{"formula": "AgZnSi", "sg": "P-6m2", "xc": "optB88-vdW", "ΔHf [eV/atom]": 0.28}
{"formula": "NaC8", "sg": "Fddd", "xc": "PET-OMAD-S (machine-learned potential)", "ΔHf [eV/atom]": -0.03}
{"formula": "HfSSe", "sg": "C2/m", "xc": "PBE+D3(BJ)", "ΔHf [eV/atom]": -1.52}
{"formula": "CoPdPAs", "sg": "Pmm2", "xc": "WC", "remark": "doubtful: it includes the strain energy of another functional's geometry", "ΔHf [eV/atom]": -0.31}
{"formula": "Ti4Co7Ge3Si3", "sg": "R3m", "xc": "DFT (PBEsol)", "ΔHf [eV/atom]": -0.71}
{"formula": "GaInAsSb", "sg": "R3m", "xc": "revTPSS", "remark": "doubtful: it includes the strain energy of another functional's geometry", "ΔHf [eV/atom]": -0.14}
{"formula": "V2Al", "sg": "P42/mnm", "xc": "r2SCAN meta-GGA", "ΔHf [eV/atom]": -0.22}
{"formula": "Sn4C3Ge", "sg": "P3m1", "xc": "DFT-LDA", "remark": "doubtful: it includes the strain energy of another functional's geometry", "ΔHf [eV/atom]": 0.78}
{"formula": "InSbTe3", "sg": "P-1", "xc": "SevenNet-0 (machine-learned potential)", "remark": "doubtful: it includes the strain energy of another functional's geometry", "ΔHf [eV/atom]": -0.22}
{"formula": "Cd6S4SeTe", "sg": "P3m1", "xc": "MS2", "remark": "doubtful: it includes the strain energy of another functional's geometry", "ΔHf [eV/atom]": -0.55}
{"formula": "Fe2CoNi", "sg": "P2/m", "xc": "DFT-LDA", "ΔHf [eV/atom]": 0.04}
{"formula": "SrTiO3", "sg": "R3m", "xc": "DFT (PBE)", "ΔHf [eV/atom]": -3.16, "expt.": "SrTiO3 (perovskite, Pm-3m): formation enthalpy -1653 kJ/mol (galvanic cell measurements)"}
{"formula": "In3Bi", "sg": "Fm-3m", "xc": "r2SCAN meta-GGA", "ΔHf [eV/atom]": 0.06}
{"formula": "In3GaSe3S", "sg": "P3m1", "xc": "PBE+D4", "remark": "doubtful: it includes the strain energy of another functional's geometry", "ΔHf [eV/atom]": -0.52}
{"formula": "Pb4Sn3Ge", "sg": "P-43m", "xc": "r2SCAN meta-GGA", "ΔHf [eV/atom]": 0.16}
{"formula": "BaBiS2F", "sg": "P4/nmm", "xc": "rev-vdW-DF2", "ΔHf [eV/atom]": -1.92}